Ba2AlNbO6 (Fm-3m) was studied in GGA-PBEsol, where its E_f equals -3.11 eV/atom. Pd2AuIn2 (P3m1) was studied in HSE (remark: doubtful: it includes the strain energy of another functional's geometry), where its E_f equals -0.53 eV/atom. PtLi2In (P4/mmm) was studied in r²SCAN, where its ρλ perpendicular to the c-axis equals 9.627 10⁻¹⁶ Ω m² and its ρλ along the c-axis equals 11.81 10⁻¹⁶ Ω m². WZrS2Se2 (P3m1) (-0.8% biaxial strain in the (0001) plane) was studied in BEEF-vdW, where its volume equals 22.9 Å^3/atom. Within PET-OMAD-S (machine-learned potential), Sc6Bi2PS3 (C2/m) is found to have a G_Hill of 46.61 GPa, a Hill-averaged Young's modulus of 118.3 GPa, a ν (Hill average) of 0.270, a polycrystalline P-wave velocity of 5.136 km s⁻¹, a polycrystalline transverse sound velocity of 2.885 km s⁻¹ and a Debye temperature ΘD from the average sound velocity of 351.3 K. CGe5 (P3m1) was studied in r²SCAN, where its density of electronic states g(E) within roughly 0.2 eV on either side of the Fermi level equals 0.065 states/eV per atom. double perovskite tricalcium tungstate (-1.2% isotropic strain within the (100) plane) was studied in GGA-PBEsol (remark: without LO-TO splitting), where its ω_max(Γ) equals 807 cm-1. Experimentally, unstrained Ca3WO6 (P21/c) has a highest zone-centre phonon of 811 cm⁻¹ (powder, Raman). Within HSE, Y3Rh2Ag (P4/mmm) (+1.5% biaxial strain in the (001) plane) is found to have a lowest zone-center optical phonon frequency (negative if imaginary) of 53.10 cm-1.